Calculated properties

| Compound | Symmetry | System | experiment | Theory | Remark | K_0 [GPa] |
|---|---|---|---|---|---|---|
| CdZn3STe3 | Pmm2 | - | - | Stillinger-Weber (force field) | - | 66 |
| Hf5NbN6 | P-3m1 | - | - | MACE-MPA-0 (machine-learned potential) | - | 281 |
| Be2Zn3S3Se2 | R3m | - | - | WC | doubtful | 76 |
| In5P3As2 | I-4m2 | - | - | GFN1-xTB (tight binding) | - | 62 |
| Ni-Ag-Cu compound NiAgCu2 | P2/m | - | - | PET-OMat-S (machine-learned potential) | - | 142 |
| indium gallium aluminum selenide (InGaAl2Se6) | R3 | - | - | MACE-MPA-0 (machine-learned potential) | - | 63 |
| ReMn2Cu3Al6 | C2/m | - | - | PET-OMat-S (machine-learned potential) | - | 134 |
| In7AlN8 | Cm | - | - | MACE-MPA-0+D3(BJ) (machine-learned potential) | - | 130 |
| copper beryllium arsenide (CuBe2As2) | P-3m1 | - | - | MACE-MPA-0 (machine-learned potential) | - | 80 |
| Al4PAs3 | Amm2 | - | - | GFN1-xTB (tight binding) | - | 68 |
| tantalum niobium carbide (TaNbC2) | P-6 | - | - | PET-OMat-S (machine-learned potential) | - | 258 |
| cobalt nickel titanium oxide (CoNiTi2O6) | R3 | - | - | MACE-MPA-0 (machine-learned potential) | - | 179 |
| ruthenium cobalt nickel silicide (RuCo2Ni3Si3) | Amm2 | - | - | SevenNet-l3i5 (machine-learned potential) | doubtful: it relaxed to a cell whose proportions differ from the given one's by over 8% | 212 |
| Sr3BPO3 | P63/mmc | - | - | SevenNet-0 (machine-learned potential) | - | 49 |
| indium gallium aluminum oxide (In2GaAlO6) | P-6m2 | - | - | DFT (PBEsol) | - | 192 |
| AuCu3-type YIn3 | Pm-3m | - | - | DFT (PBE) | - | 54 |
| Co-Cu compound CoCu3 | Cmmm | - | - | SevenNet-0 (machine-learned potential) | - | 147 |
| lithium iron cobalt oxide (Li2FeCoO4) | C2/m | - | - | PET-OMat-S (machine-learned potential) | - | 115 |
| yttrium gallium aluminum nitride (YGaAl2N4) | P2/m | - | - | SevenNet-l3i5 (machine-learned potential) | - | 214 |
| zinc-blende AlP | F-43m | - | bulk modulus = 95 GPa | MACE-MPA-0+D3(BJ) (machine-learned potential) | - | 102 |
| Fe-Co compound Fe7Co | Cmmm | - | - | PET-OMat-S (machine-learned potential) | - | 136 |
| InGa3Se3S | P3m1 | - | - | PET-OMat-S+D3(BJ) (machine-learned potential) | - | 33 |
| Mn-Co compound MnCo3 | Pm-3m | - | - | DFT (PBEsol) | - | 186 |
| lead ruthenium oxide (PbRuO3) | Pm-3m | on the lattice of BaRuO3 | unstrained PbRuO3 (orthorhombic perovskite Pbnm, Pnma): bulk modulus = 189.8 GPa (powder, 300 K, synchrotron XRD in diamond anvil cell) | DFT (PBEsol) | - | 158 |
| zirconium niobium hafnium silicide (Zr2NbHfSi4) | Pm | - | - | PET-OMat-S (machine-learned potential) | - | 152 |
| Ti3Ni3Al2 | Pm | - | - | PET-OMat-S (machine-learned potential) | - | 128 |
| Na-Zn-Tl compound Na6ZnTl2 | C2/m | - | - | PET-MAD-S 1.6 (machine-learned potential) | doubtful | 19 |
| Ti3V3C2N4 | C2/m | - | - | GFN1-xTB (tight binding) | - | 229 |
| In5GaN6 | Pmm2 | - | - | MACE-MPA-0 (machine-learned potential) | - | 119 |
| InGaS2 | P-6m2 | - | - | r²SCAN+D3(BJ) | - | 33 |
| tantalum niobium carbide (TaNb3C4) | Pmm2 | - | - | PET-MAD-S 1.6 (machine-learned potential) | - | 258 |
| indium gallium antimonide (InGa2Sb3) | Cmc2_1 | - | - | SevenNet-l3i5 (machine-learned potential) | - | 33 |